Calculated properties

Re$_{7}$Ir (space group P$\bar{3}$m1) was studied in DFT (r2SCAN), where its formation energy equals -0.1 eV per atom.

TiNi8Ga3 (space group Pm) was studied in r²SCAN, harmonic, where its top of the phonon spectrum by r2SCAN equals 293 cm⁻¹, its lowest phonon among the waves that double the cell (negative if imaginary) by r2SCAN equals 43 cm⁻¹, its ratio of the lowest phonon gap's upper edge to its lower (1 if there is no gap) by r2SCAN equals 1 and its harmonic heat capacity per volume at 298 K by r2SCAN equals 3.34 MJ/(m³·K).

Within DFT (r2SCAN), SnBi$_{4}$As$_{3}$ (space group R3m) is found to have a spin polarisation of the current, negative for the minority spin of 0.00 %, a lowest plasma frequency of any direction of 2.68 eV, a highest plasma frequency of any direction of 2.72 eV, a resistivity times mean free path of 44.3 10⁻¹⁶ Ω m², a resistivity times mean free path, along the best axis of 43.6 10⁻¹⁶ Ω m² and a resistivity times mean free path, along the worst axis of 44.6 10⁻¹⁶ Ω m².

BiHg$_{2}$TaF$_{6}$ (space group C2/m) was studied in r²SCAN+rVV10, where its volume equals 19 Å³ per atom.

wurtzite indium(III) nitride was studied in Meep, on r²SCAN with the gap of HSE06, where its wire-grid extinction ratio at 193 nm equals 34.3 dB and its wire-grid transmittance at 193 nm equals 28 %.

Within r²SCAN, at 300 K with vibrations, EuCuIn$_{4}$ (space group Cmcm) is found to have a volume at 300 K with vibrations by r2SCAN of 23.92 Å³ per atom. As measured, it has a volume of 23.38 Å³/atom (diffraction).

Within HSEsol, Ga$_{2}$AlAs$_{3}$ (space group P3m1) is found to have an electronic permittivity of 9.89, a lowest optical vibration at Γ of 60 cm⁻¹ and a highest vibration at Γ, with the longitudinal shift of 393 cm⁻¹.

Na$_{2}$LiTaNb$_{2}$O$_{6}$ (space group P$\bar{6}$m2) was studied in DFT (r2SCAN), where its density equals 6.79 g/cm³, its energy above competing phases equals 24 meV/atom and its cohesive energy equals 5.95 eV/atom.

SrCaNi$_{2}$H$_{6}$ (space group P4/mmm) was studied in DFT (r2SCAN), where its bulk modulus equals 94 GPa.

Within r²SCAN with independent particles and HSE06's gap, CrTiTaO6 (space group P42nm) (gap: HSE06, wavelength: 193, thickness: 500) is found to have an absorption coefficient at 193 nm of 77.08 per μm, a limiting solar efficiency of a film 500 nm thick of 0.3 %, an electronic permittivity by independent particles of 5.16 and a Abbe number of 21.9.

Within DFT (r2SCAN), the (015) surface of Ag2Au (space group Immm) is found to have a surface energy of 1.0 J/m².

Within DFT (r2SCAN), Na$_{2}$MgSc$_{4}$Si$_{8}$O$_{24}$ (space group C2/m) is found to have a density of 3.03 g/cm³, an energy above competing phases of 33 meV/atom and a cohesive energy of 6.40 eV/atom.

Within DFT (r2SCAN), CdZn$_{4}$O$_{5}$ (space group I$\bar{4}$) is found to have a density of 6.00 g/cm³, an energy above competing phases of 33 meV/atom and a cohesive energy of 3.64 eV/atom.

Sr3Ca3Pb2O8 (space group R3m) was studied in DFT (r2SCAN), where its net magnetic moment equals 0.0 μB per atom.

ZnRu$_{2}$Te$_{5}$ (space group Imm2) was studied in r²SCAN+rVV10, where its density equals 7.78 g/cm³, its energy above competing phases equals 170 meV/atom and its cohesive energy equals 3.72 eV/atom.

Zr$_{4}$TiAlSi$_{2}$N (space group C2/m) was studied in DFT (r2SCAN), where its volume equals 17 Å³ per atom.

GaN (gallium(III) nitride) (space group P4$_{2}$/mnm) was studied in hybrid DFT (HSE06), where its calculated band gap equals 3.2 eV. In the lab, GaN (P63mc) shows a band gap of 3.4 eV (bulk).

Within DFT (r2SCAN), Sc2Mg5N (space group R-3m) is found to have a net magnetic moment of 0.0 μB per atom.

Within r²SCAN+U, AgNiVO$_{4}$ (space group Pnma) is found to have a shear modulus of 42 GPa and a Young's modulus of 114 GPa.

Ni$_{17}$BeGe$_{6}$ (space group P4/nmm) was studied in DFT (r2SCAN), where its formation energy equals -0.2 eV per atom.

Ca2MgN2 (space group P21/c) was studied in DFT (r2SCAN), where its lattice thermal conductivity along a at 300 K by the Boltzmann equation in r2SCAN equals 5.65 W/(m K), its lattice thermal conductivity along b at 300 K by the Boltzmann equation in r2SCAN equals 7.15 W/(m K), its lattice thermal conductivity along c at 300 K by the Boltzmann equation in r2SCAN equals 7.58 W/(m K), its free path beyond which half of the heat is carried at 300 K by the Boltzmann equation in r2SCAN equals 56.8 nm, its mean lattice thermal conductivity with one isotope of each element at 300 K by the Boltzmann equation in r2SCAN equals 6.96 W/(m K) and its share of the heat-carrying phonons' scattering that is by four-phonon collisions at 300 K by the Boltzmann equation in r2SCAN equals 2.7 %.

rock salt yttrium monosulfide (space group Fm$\bar{3}$m) was studied in DFT (r2SCAN), where its volume equals 21 Å³ per atom. In experiments on it, the volume is 20.65 Å³/atom (diffraction).

NaHoTe$_{2}$ (space group R$\bar{3}$m) was studied in hybrid DFT (HSE06) (remark: 4f levels left out), where its calculated least direct gap equals 3.03 eV.

Within hybrid DFT (HSE06), Ni$_{12}$O$_{13}$ (space group R$\bar{3}$) is found to have a density of 6.52 g/cm³ and an energy above competing phases of 98 meV/atom.